DFT results

We ran PBE on a (11-20)-oriented surface of trigonal Si2CGe in P3m1, trigonal (film 5.2 angstroms in thickness) (remark: doubtful) and found that its mean density of states in a window of roughly ±0.2 eV centred on EF is 0.151 states/eV per atom.
In the lab, bulk MgSiN2 (Pna21) shows a band gap of 5.6 eV (X-ray emission and absorption). We ran HSE06@PBE on a (11-20)-oriented surface of rhombohedral magnesium silicon nitride in R3m, rhombohedral (film 7.7 angstroms in thickness) and found that its computed band gap is 2.79 eV.
We ran MS2 on orthorhombic Al3CuPtTi in Amm2, orthorhombic and found that its mean density of states in a window of roughly ±0.4 eV centred on EF is 0.474 states/eV per atom.
We ran PBEsol on Al substituting for Ge in CaGaGe in P63/mmc (1 in 12) and found that its unit cell dimension a is 4.229 Å, its lattice parameter c is 16.90 Å, its average nearest-neighbor distance at the 3-coordinate dopant site is 2.511 Å and its relative change in volume per atom is 0.591 %.
When tetragonal GeSc2Te4 in I-4m2, tetragonal is calculated with GLLB-SC, the computed band gap is 0.90 eV.
Measurements on TiRu (Pm-3m) find a formation enthalpy of -154 kJ/mol (by calorimetry). When B2 TiRu is calculated with PBEsol (remark: doubtful: it includes the strain energy of another functional's geometry), the E_f is -0.75 eV atom⁻¹.
In experiments on undoped TlI (Cmcm), the band gap is 2.87 eV (single crystal, 2 K, polarised reflectance). When the neutral I vacancy (V(I)) in CsCl-type thallium monoiodide (simulation box of 32 atoms) is calculated with B3LYP (remark: doubtful: the k-mesh, or the interpolation on it, may be too coarse), the computed maximum gap around the Fermi energy is 2.210 eV.
We ran PBEsol on tetragonal SrHfO3 in I4/mcm and found that its unit cell dimension a is 5.708 Å and its lattice parameter c is 8.250 Å.
When a (110)-oriented surface of ε-FeSi-type nickel monosilicide (film 9.5 angstroms in thickness) is calculated with MACE-MPA-0 (machine-learned potential), the surface formation energy is 1.40 J/m².
When the (11-20) surface of GaBN2 in P3m1 (5.7 Å film) is calculated with r²SCAN, the mean nearest-neighbour distance is 1.555 Å, the film thickness (nucleus to nucleus) is 4.754 Å and the minimum atomic pair distance r_min is 1.446 Å.
When the neutral Se vacancy (V(Se)) (site 1 of 3) in a sheet of Nb2PdS3Se3 (simulation box of 27 atoms) is calculated with PBEsol (remark: doubtful), the electron work function is 5.30 eV.
We ran PBE on a (0001)-oriented surface of ilmenite-type lithium metaniobate (film 4.7 angstroms in thickness) (remark: doubtful: it includes the strain energy of another functional's geometry) and found that its surface formation energy is 0.33 J/m².
When rhombohedral SnSb2Se2Te2 in R-3m, rhombohedral is calculated with PBEsol, the mean density of states in a window of roughly ±0.4 eV centred on EF is 0.392 states/eV per atom.
When a neutral O vacancy (site 2 of 2) in MgC4H4O4 in C2 (26-atom cell, from the pure elements) is calculated with LDA (remark: doubtful: it includes the strain energy of another functional's geometry), the formation energy E_f is 5.35 eV.
Experiment gives ZnGeP2 (I-42d) an electron affinity of 3.5 eV. We ran r2SCAN+D3(BJ) on a (110)-oriented surface of chalcopyrite zinc germanium diphosphide (film 7.8 angstroms in thickness) and found that its EA is 4.69 eV.
We ran PBE on trigonal HfSiC2 in P3m1, trigonal and found that its E_f is -0.11 eV atom⁻¹.